DFT results

r2SCAN meta-GGA gives B3Ga2P5 in Imm2, no. 44 a lattice constant a of 3.433 Å, a lattice constant b of 17.55 Å, a unit-cell parameter c of 4.873 Å, a crystallographic density D_x of 3.696 g/cm^3 and a mean distance to the closest neighbouring atom of 2.038 Å.
HSE06 hybrid DFT gives AcF6Ga in R-3m, no. 166 (pressurized to 16 GPa) a lattice constant a of 6.881 Å, a unit-cell parameter c of 6.722 Å, a crystallographic density D_x of 7.424 g/cm^3, a mean distance to the closest neighbouring atom of 1.931 Å, a minimum first-shell distance around Ga of 1.846 Å and a maximum distance from Ga to its first-shell neighbors of 1.846 Å.
r2SCAN meta-GGA predicts that BeHSbSr in P3m1, no. 156 has a lattice constant a of 4.238 Å, a unit-cell parameter c of 4.931 Å, a crystallographic density D_x of 4.750 g/cm^3, a mean distance to the closest neighbouring atom of 1.983 Å and a Sb–neighbour distance averaged over the 3 closest atoms of 2.525 Å.
Experiment gives SSn (Pnma) a = 11.4, b = 4.091, c = 4.21 Å (diffraction, on the paper's own axes). Experiment gives unstrained SSn (orthorhombic, Pnma) a density of 5.08 g/cm³. r2SCAN meta-GGA gives α-SSn in Pnma, no. 62 (ε_biax = -2.4% in the (010) plane) a lattice constant a of 11.07 Å, a lattice constant b of 4.010 Å, a unit-cell parameter c of 4.445 Å, a crystallographic density D_x of 5.073 g/cm^3, a mean distance to the closest neighbouring atom of 2.629 Å and a minimum first-shell distance around S of 2.629 Å.
r2SCAN meta-GGA gives Co2PbSn3 in Fmm2, no. 42 a lattice constant a of 5.495 Å, a lattice constant b of 9.088 Å, a unit-cell parameter c of 8.972 Å, a crystallographic density D_x of 10.10 g/cm^3, a mean distance to the closest neighbouring atom of 2.723 Å and a minimum first-shell distance around Pb of 2.783 Å.
r2SCAN meta-GGA gives VPtGe in P21/m a lattice constant a of 4.002 Å, a lattice constant b of 3.421 Å, a unit-cell parameter c of 6.445 Å, a crystallographic density D_x of 12.18 g/cm^3, a mean distance to the closest neighbouring atom of 2.547 Å and a lattice angle β of the conventional cell of 100.0 °.
r2SCAN meta-GGA predicts that AlBN2 in P-4m2, no. 115 (pressurized to 2 GPa) has a lattice constant a of 2.790 Å, a unit-cell parameter c of 8.183 Å, a crystallographic density D_x of 3.430 g/cm^3, a mean distance to the closest neighbouring atom of 1.709 Å, a minimum first-shell distance around Al of 1.825 Å and a maximum distance from Al to its first-shell neighbors of 1.832 Å.
r2SCAN meta-GGA predicts that GeNi2Si5Sr2 in Amm2, no. 38 (pressurized to 4 GPa) has a lattice constant a of 5.843 Å, a lattice constant b of 5.853 Å, a unit-cell parameter c of 9.749 Å, a crystallographic density D_x of 5.037 g/cm^3, a mean distance to the closest neighbouring atom of 2.459 Å and a minimum first-shell distance around Si of 2.288 Å.
As measured, unstrained InSe (P-6m2) has a = 4.005, c = 16.64 Å (X-ray diffraction). As measured, unstrained InSe (phase not stated) has a density of 5.55 g/cm³. r2SCAN+D3(BJ) predicts that ε-InSe in P-6m2 (+0.5% uniaxial strain along [11-20]) has a lattice constant a of 4.023 Å, a unit-cell parameter c of 16.85 Å, a crystallographic density D_x of 5.431 g/cm^3, a mean distance to the closest neighbouring atom of 2.643 Å, a minimum first-shell distance around In of 2.643 Å and a maximum distance from In to its first-shell neighbors of 2.786 Å.
r2SCAN meta-GGA predicts that BaAgSbSe3 in P21/m has a lattice constant a of 8.663 Å, a lattice constant b of 4.288 Å, a unit-cell parameter c of 9.533 Å, a crystallographic density D_x of 5.884 g/cm^3, a mean distance to the closest neighbouring atom of 2.838 Å and a lattice angle β of the conventional cell of 105.8 °.
r2SCAN meta-GGA predicts that CuHfTiW in Imm2, no. 44 has a lattice constant a of 4.515 Å, a lattice constant b of 4.515 Å, a unit-cell parameter c of 6.381 Å, a crystallographic density D_x of 12.10 g/cm^3, a mean distance to the closest neighbouring atom of 2.764 Å and a W–neighbour distance averaged over the 8 closest atoms of 2.764 Å.
r2SCAN meta-GGA gives Al2AsGa2P3 in P3m1, no. 156 a lattice constant a of 3.888 Å, a unit-cell parameter c of 12.82 Å, a crystallographic density D_x of 3.574 g/cm^3 and a mean distance to the closest neighbouring atom of 2.380 Å.
r2SCAN meta-GGA predicts that AgBaMg in P-6m2, no. 187 has a lattice constant a of 4.921 Å, a unit-cell parameter c of 4.769 Å, a crystallographic density D_x of 4.475 g/cm^3 and a mean distance to the closest neighbouring atom of 3.130 Å.
r2SCAN meta-GGA gives Ca2Cl5Rb in Immm, no. 71 a lattice constant a of 4.230 Å, a lattice constant b of 7.005 Å, a unit-cell parameter c of 14.67 Å, a crystallographic density D_x of 2.619 g/cm^3, a mean distance to the closest neighbouring atom of 2.858 Å and a minimum first-shell distance around Rb of 3.502 Å.
r2SCAN+D3(BJ) gives BiSbOS2 in P4/nmm (-3% biaxial strain in the (001) plane) a lattice constant a of 3.774 Å, a unit-cell parameter c of 14.02 Å, a crystallographic density D_x of 6.836 g/cm^3, a mean distance to the closest neighbouring atom of 2.415 Å, a minimum first-shell distance around O of 2.296 Å and a maximum distance from O to its first-shell neighbors of 2.296 Å.
r2SCAN meta-GGA predicts that CuLuSi in P63mc, no. 186 (ε_biax = +3% in the (0001) plane) has a lattice constant a of 4.234 Å, a unit-cell parameter c of 6.767 Å, a crystallographic density D_x of 8.429 g/cm^3, a mean distance to the closest neighbouring atom of 2.599 Å, a minimum first-shell distance around Si of 2.498 Å and a maximum distance from Si to its first-shell neighbors of 2.498 Å.
r2SCAN meta-GGA gives Fr3HBr2 in P-3m1 a lattice constant a of 5.049 Å, a unit-cell parameter c of 12.57 Å, a crystallographic density D_x of 4.965 g/cm^3, a mean distance to the closest neighbouring atom of 3.545 Å and a Br–neighbour distance averaged over the 6 closest atoms of 3.698 Å.
r2SCAN meta-GGA predicts that Ba2BiKO5 in Immm, no. 71 (ε_biax = -2% in the (010) plane) has a lattice constant a of 4.195 Å, a lattice constant b of 6.590 Å, a unit-cell parameter c of 11.98 Å, a crystallographic density D_x of 6.047 g/cm^3, a mean distance to the closest neighbouring atom of 2.321 Å and a minimum first-shell distance around K of 3.194 Å.
In experiments on N2NaTa (R-3m), a = 3.139, c = 16.925 Å. r2SCAN meta-GGA predicts that N2NaTa in R-3m, no. 166 has a lattice constant a of 3.124 Å, a unit-cell parameter c of 16.88 Å, a crystallographic density D_x of 8.098 g/cm^3, a mean distance to the closest neighbouring atom of 2.205 Å, a minimum first-shell distance around Ta of 2.108 Å and a maximum distance from Ta to its first-shell neighbors of 2.108 Å.
Experimentally, CoF6Zr (R-3) has a = 5.466, c = 13.982 Å (diffraction). DFT (PBEsol) gives CoF6Zr in R-3, no. 148 (remark: doubtful) a lattice constant a of 5.692 Å.
Measurements on AlCl3 (hexagonal) at ambient pressure find a density of 2.44 g/cm³ (298 K, fused). HSE06+D3 predicts that AlCl3 in R-3, no. 148 (pressurized to 3 GPa) has a lattice constant a of 5.813 Å, a unit-cell parameter c of 16.65 Å, a crystallographic density D_x of 2.727 g/cm^3, a mean distance to the closest neighbouring atom of 2.295 Å, a minimum first-shell distance around Cl of 2.295 Å and a maximum distance from Cl to its first-shell neighbors of 2.297 Å.
r2SCAN meta-GGA gives CdSeTeZn in Pmm2, no. 25 a lattice constant a of 4.289 Å, a lattice constant b of 4.345 Å, a unit-cell parameter c of 6.149 Å, a crystallographic density D_x of 5.570 g/cm^3, a mean distance to the closest neighbouring atom of 2.582 Å and a minimum first-shell distance around Cd of 2.666 Å.
Measurements on Lu2O3 (Mn2O3 type, Ia-3) find a density of 9.423 g/cm³ (293 K, X-ray). DFT (PBEsol) predicts that A-type Lu2O3 in P-3m1, no. 164 has a lattice constant a of 3.555 Å, a unit-cell parameter c of 5.712 Å, a crystallographic density D_x of 10.57 g/cm^3, a mean distance to the closest neighbouring atom of 2.210 Å and a Lu–neighbour distance averaged over the 7 closest atoms of 2.310 Å.
In the lab, O4SrY2 (Pnma) shows a = 10.09 Å (powder XRD at room temperature, on the paper's own axes) and a density of 5.28 g/cm³ (ceramic, 298 K, bulk density of sintered sample, 98.8% dense). r2SCAN meta-GGA predicts that O4SrY2 in Pnma, no. 62 has a lattice constant a of 10.07 Å, a lattice constant b of 3.410 Å, a unit-cell parameter c of 11.92 Å, a crystallographic density D_x of 5.345 g/cm^3, a mean distance to the closest neighbouring atom of 2.301 Å and an Y–neighbour distance averaged over the 6 closest atoms of 2.290 Å.
r2SCAN meta-GGA predicts that AgPdY2 in P4/mmm, no. 123 (ε_biax = +2% in the (110) plane) has a lattice constant a of 3.548 Å, a unit-cell parameter c of 7.335 Å, a crystallographic density D_x of 7.056 g/cm^3, a mean distance to the closest neighbouring atom of 3.037 Å, a minimum first-shell distance around Ag of 3.131 Å and a maximum distance from Ag to its first-shell neighbors of 3.668 Å.
r2SCAN meta-GGA gives GaSiSr2 in C2, no. 5 a lattice constant a of 4.723 Å, a lattice constant b of 11.79 Å, a unit-cell parameter c of 4.228 Å, a crystallographic density D_x of 3.853 g/cm^3, a mean distance to the closest neighbouring atom of 2.937 Å and a Ga–neighbour distance averaged over the 2 closest atoms of 2.576 Å.
In the lab, Se (rhombohedral Se6 (cyclohexaselenium), R-3) at ambient pressure shows a = 11.362, c = 4.429 Å (293 K, X-ray diffraction) and a density of 4.71 g/cm³ (293 K, X-ray density, X-ray diffraction). HSE06+D3 predicts that cyclohexaselenium (Se) (pressurized to 2 GPa) has a lattice constant a of 11.02 Å, a unit-cell parameter c of 4.313 Å, a crystallographic density D_x of 5.204 g/cm^3, a mean distance to the closest neighbouring atom of 2.347 Å, a minimum first-shell distance around Se of 2.347 Å and a maximum distance from Se to its first-shell neighbors of 2.347 Å.
r2SCAN meta-GGA predicts that Al3CuGa2Y3 in P-62m, no. 189 has a lattice constant a of 6.939 Å, a unit-cell parameter c of 4.263 Å, a crystallographic density D_x of 5.143 g/cm^3 and a mean distance to the closest neighbouring atom of 2.747 Å.
HSE06 hybrid DFT predicts that Cd2HgMgTe4 in Pm, no. 6 (pressurized to 6 GPa) has a lattice constant a of 7.624 Å, a lattice constant b of 4.473 Å, a unit-cell parameter c of 7.630 Å, a crystallographic density D_x of 6.469 g/cm^3, a mean distance to the closest neighbouring atom of 2.700 Å and a minimum first-shell distance around Hg of 2.719 Å.
In experiments on Bi2Te3 (R-3m), the density is 7.8587 g/cm³. r2SCAN+D3(BJ) gives Bi2Te3 in C2/m, no. 12 a lattice constant a of 7.610 Å, a lattice constant b of 4.391 Å, a unit-cell parameter c of 10.78 Å, a crystallographic density D_x of 7.598 g/cm^3, a mean distance to the closest neighbouring atom of 3.097 Å and a Bi–neighbour distance averaged over the 6 closest atoms of 3.157 Å.
Experimentally, Mg2GeO4 (Fd-3m) has a = 8.248 Å (spinel) and a density of 4.389 g/cm³ (spinel, single crystal, 298 K). r2SCAN meta-GGA predicts that Mg2GeO4 in Fd-3m has a lattice constant a of 8.248 Å, a crystallographic density D_x of 4.386 g/cm^3, a mean distance to the closest neighbouring atom of 1.863 Å, a minimum first-shell distance around Ge of 1.782 Å and a maximum distance from Ge to its first-shell neighbors of 1.782 Å.
r2SCAN meta-GGA gives CaCdCu4O6 in Pmm2, no. 25 (ε_biax = -1.5% in the (100) plane) a lattice constant a of 4.075 Å, a lattice constant b of 9.864 Å, a unit-cell parameter c of 3.501 Å, a crystallographic density D_x of 5.932 g/cm^3, a maximum distance from Cu to its first-shell neighbors of 2.040 Å and an out-of-plane strain normal to (100) of 0.883 %.